Compound	Symmetry	Case	Theory	Remark	Result	observed
MnFeSSe	-	sheet, +2.4% uniaxial strain in its plane, at right angles to a shortest lattice vector, other dimensions held	LDA	doubtful	work function 4.73 eV	-
Ba$_2$SrZr$_2$SnO$_9$	P3m1	at p = 16 GPa	GLLB-SC	-	calculated smallest direct gap 7.546 eV	-
MgCu$_2$ Laves phase	-	-2.25% (111) biaxial strain	PBEsol	-	density of states within about 0.2 eV of the Fermi level 0.401 states/eV per atom; energy relative to the unstrained cell 9.741 meV/atom; mean in-plane stress, positive in tension -5.114 GPa	-
tetragonal ZrOS	P4/nmm	+3% uniaxial strain along [110]	MACE-MPA-0 (machine-learned potential)	-	energy relative to the unstrained cell 6.898 meV/atom; uniaxial stress, positive in tension 5.095 GPa	-
TaAs	I4$_1$md	-2.25% (001) biaxial strain	r2SCAN	-	mean in-plane stress, positive in tension -8.304 GPa	-
full-Heusler MnNi$_2$Ge	-	at p = 7.5 GPa	SCAN	-	net magnetic moment 1.06 μB per atom	-
NbTi$_3$O$_8$	C2/m	under uniaxial strain of +2.4% in the [100] direction	LDA	-	calculated band gap 0.00 eV	-
SnSi$_9$	Imm2	-	GFN1-xTB (tight binding)	-	transverse speed of sound in a polycrystal 3.922 km/s; elastic Debye temperature 459.5 K	-
YInN$_2$	R-3m	in the ScInN$_2$ lattice	LDA (VWN)	-	calculated smallest direct gap 2.718 eV	-
perovskite MgGeO$_3$	-	under uniaxial strain of +3% in the [001] direction	HSE06@PBE	-	calculated smallest direct gap 4.452 eV	unstrained MgGeO3 (Pbca): optical gap 5.68 eV (polycrystal, 295 K, diffuse reflectance)
V$_4$AlC$_3$ MAX phase	-	-	MACE-MPA-0 (machine-learned potential)	-	volume 10.4 Å³ per atom	-
Rb$_4$EuMg$_3$F$_{12}$	R-3m	-	PBE+U	-	net magnetic moment 0.35 μB per atom	-
Fe$_3$NiB$_2$	Cmcm	+2% (001) biaxial strain	rSCAN	-	net magnetic moment 1.23 μB per atom	-
Janus SnSSe	P3m1	-	optB88-vdW	-	elastic constant C33 30.87 GPa; elastic constant C44 9.99 GPa	-
Cd2InGaAl2O8	Pm	-	PBE0@PBE	-	calculated band gap 3.11 eV	-
MgMnS$_2$	P-4m2	-	SevenNet-0+D3(BJ) (machine-learned potential)	-	elastic Debye temperature 300.0 K	-
MgZnFe$_2$F$_{10}$	C2	-	WC	not the ground state	largest spin moment on one atom 3.867 μB	-
Co$_4$SiGe	P-6m2	-	PBEsol	-	formation energy -0.31 eV per atom	-
ZrTiO4	Pmma	+0.75% uniaxial strain along [010]	PBEsol	-	calculated band gap 2.01 eV	unstrained ZrTiO4 (alloy, Pbcn): band gap 3.65 eV (diffuse reflectance at room temperature)
n = 2 Ruddlesden–Popper Sr$_3$Ti$_2$O$_7$	-	-	rigid-ion Morse (force field)	-	volume 13.1 Å³ per atom	volume 12.92 Å³/atom (diffraction)
LiAg$_2$In	Fm-3m	in the LiAg$_2$Ge lattice	r2SCAN	-	density of states within about 0.2 eV of the Fermi level 0.244 states/eV per atom; mean Fermi velocity 13.71 10⁵ m/s	-
PbTi$_2$SnO$_6$	P4/mmm	at p = 3 GPa	PBE	doubtful	mean electron effective mass 0.66 electron masses	-
TiO$_2$	Fd-3m	+2.4% (001) biaxial strain	PBE+U	doubtful	hole mass (harmonic mean over directions) 1.415 m_e	unstrained TiO2 (anatase, I41/amd): hole mass 0.8 m_e
Ru$_8$CuAl$_7$	I4/mmm	+1% (001) biaxial strain	r2SCAN	-	calculated band gap 0.00 eV	-